DFT results

1. W$_2$RuPt$_9$ (space group P4/mmm, No. 123): r2SCAN bulk modulus K 287 GPa
2. MgZn$_2$HgSe$_4$ (space group I$\bar{4}$, No. 82): PET-MAD-S 1.6+D3(BJ) (machine-learned potential) (remark: without LO-TO splitting) highest optical phonon frequency at Γ 292 cm⁻¹
3. Ag3CuS2 (space group I41/a), +1.6% biaxial strain in the (001) plane, other dimensions held: HSE06 theoretical min. direct gap 2.045 eV, median optical transition energy E$_{med}$ 5.001 eV [experiment: unstrained Ag3CuS2 (room-temperature tetragonal, I41/amd): band gap 1.05 eV (powder, 300 K, diffuse reflectance)]
4. zinc-blende SiGe, ε = -3.6% along [001], all other strain components zero: MACE-MPA-0 (machine-learned potential) strain energy per atom 10.38 meV atom⁻¹, uniaxial tensile stress (negative in compression) -4.333 GPa
5. Au4SrAs2 (space group R-3m): PET-MAD-S 1.6 (machine-learned potential) average volume per atom 21.1 Å³/atom
6. B$_4$NPAs$_2$ (space group P$\bar{4}$m2, No. 115): MACE-MPA-0 (machine-learned potential) (remark: doubtful: it relaxed to a cell whose proportions differ from the given one's by over 8%; without LO-TO splitting) highest optical phonon frequency at Γ 771 cm⁻¹
7. SrCaRu$_2$O$_6$ (space group C2/m, No. 12): SevenNet-0 (machine-learned potential) Hill shear modulus 54.25 GPa, Young's modulus (Voigt–Reuss–Hill average) 143.8 GPa, ν (Hill average) 0.325, speed of sound (longitudinal, polycrystalline) 5.965 km s⁻¹, S-wave velocity of the polycrystalline material 3.035 km s⁻¹, elastic-constant Debye temperature T$_D$ 442.2 K
8. Mg$_2$SSe (space group P4/mmm, No. 123): PET-MAD-S 1.6 (machine-learned potential) relative energy vs. Pmmn ordering 10.96 meV atom⁻¹
9. GdAgOSe (space group P4/nmm, No. 129): SevenNet-l3i5 (machine-learned potential) formation energy -1.94 eV per atom
10. C3H6N10O3 (space group P1): HSE06+D3(BJ) (remark: doubtful) electron band mass 6.32 m_e
11. Ba$_2$NiPtRu$_2$Ge$_4$ (space group P$\bar{4}$m2, No. 115), biaxial ε$_∥$ = +1.5%, (001) plane: r2SCAN mean density of states in a window of roughly ±0.2 eV centred on E$_F$ 0.375 states/eV per atom, ⟨σ$_∥$⟩ (tension positive) 1.812 GPa
12. Co$_2$PtNi$_3$ (space group P3m1, No. 156): MACE-MPA-0 (machine-learned potential) lowest optical phonon frequency at Γ (imaginary shown as negative) 57.87 cm⁻¹
13. Mn3Fe4Co (space group P2/m): PBEsol average volume per atom 10.7 Å³/atom
14. TiMnCoGa (space group F$\bar{4}$3m, No. 216): MACE-MPA-0 (machine-learned potential) (remark: without LO-TO splitting) highest optical phonon frequency at Γ 248 cm⁻¹
15. Sc$_4$InC$_2$Pb (space group P$\bar{6}$m2, No. 187): HSE06 second-order elastic constant C$_{33}$ 203.2 GPa, second-order elastic constant C$_{44}$ 55.85 GPa, ν (Hill average) 0.217, speed of sound (longitudinal, polycrystalline) 5.585 km s⁻¹, S-wave velocity of the polycrystalline material 3.356 km s⁻¹, elastic-constant Debye temperature T$_D$ 417.1 K
16. Na$_2$Li$_2$IrO$_4$ (space group C2/m, No. 12): PBEsol average volume per atom 11.2 Å³/atom
17. La$_4$Ge$_2$SSe (space group Cmmm, No. 65): PBEsol (remark: without LO-TO splitting) highest optical phonon frequency at Γ 218 cm⁻¹
18. PbTiAs$_2$O$_8$ (space group C2/m, No. 12), biaxial ε$_∥$ = +1.5%, (010) plane: PBEsol (remark: doubtful) directionally averaged hole effective mass (harmonic mean) 1.094 m_e
19. VCrPt$_6$ (space group P4/mmm, No. 123), biaxial ε$_∥$ = -1.5%, (001) plane: r2SCAN+SOC magnetic moment 0.53 μB/atom
20. Sr$_4$Ga$_6$O$_{12}$S (space group I$\bar{4}$3m, No. 217), biaxial ε$_∥$ = +2.25%, (001) plane: r2SCAN+rVV10 theoretical min. direct gap 2.798 eV
21. CsCdCO$_3$F (space group P$\bar{6}$m2, No. 187): PBEsol+D3(BJ) average volume per atom 15.2 Å³/atom
22. RhAlCu$_2$ (space group Pmm2, No. 25), biaxial ε$_∥$ = -1%, (001) plane: HSE06 average volume per atom 12.9 Å³/atom
23. rock-salt KBr, under uniaxial strain of +3% in the [111] direction: PBEsol+D3(BJ) average electronic part of the relative permittivity 2.603, n$_{avg}$ (long-wavelength limit, mean over directions) 1.613, Δn (n$_e$ − n$_o$) 0.004 [experiment: unstrained KBr (Fm-3m): refractive index 1.527 (at 9724 nm, 295.15 K); unstrained KBr (rock-salt, Fm-3m): electronic permittivity 2.33 (square of optical refractive index)]
24. Ti4MnAu3 (space group P4/mmm): r2SCAN theoretical band-gap energy 0.00 eV